DFT results

AgAc2O4 [I4/mmm] by r²SCAN -> volumetric mass density 8.94 g/cm³, E$_{coh}$ 5.75 eV per atom, total density of states (TDOS) at E$_F$ 0.083 per eV per atom
monoclinic K$_2$CuFeCl$_6$ [C2/m] by r2SCAN+rVV10 -> maximum local magnetic moment 3.79 μ_B, spontaneous magnetization 0.00 T, abs((N_↑ − N_↓)/(N_↑ + N_↓)) at E$_F$ 0.0 %, energy of the lowest non-ferromagnetic order relative to the ferromagnetic state -67 meV per magnetic atom
tetragonal Ti$_4$RuSi$_3$ [I4/mcm] by r²SCAN -> volumetric mass density 5.33 g/cm³, E$_{coh}$ 5.74 eV per atom, total density of states (TDOS) at E$_F$ 0.27 per eV per atom
tetragonal sodium thioantimonate [P$\bar{4}$2$_1$c] by r2SCAN+rVV10 -> bulk modulus K 26 GPa
cubic Ba$_4$Fe$_3$ZrO$_{12}$ [Im$\bar{3}$] by GGA-PBE -> ΔH$_f$ -2.26 eV per atom
Sr2NiH4 [C2/c] by r²SCAN -> ion-clamped dielectric constant (r²SCAN) 5.93
tetragonal VMnCoAl [P4$_2$/mmc] by GGA-PBE -> mean atomic volume 11.8 Å3/atom
HgO [Cmcm] by HSE -> calculated bandgap 3.04 eV; vs experimental value: HgO (Pnma): band gap = 1.9 eV (powder)
Ba5Lu2Hf5O18 [Pm] by HSE -> calculated minimum direct band gap 5.04 eV, volumetric mass density 8.56 g/cm³, energy above the convex hull of competing phases 43 meV atom⁻¹
hexagonal Ni$_6$Si$_2$B [P$\bar{6}$2m] by GGA-PBE -> volumetric mass density 7.48 g/cm³, energy above the convex hull of competing phases -15 meV atom⁻¹, E$_{coh}$ 5.36 eV per atom, total density of states (TDOS) at E$_F$ 0.46 per eV per atom
orthorhombic CsKSr$_2$Cl$_6$ [Immm] by r²SCAN -> mean atomic volume 34.3 Å3/atom
trigonal LaPdHTe [P3m1] by GGA-PBE -> ΔH$_f$ -0.99 eV per atom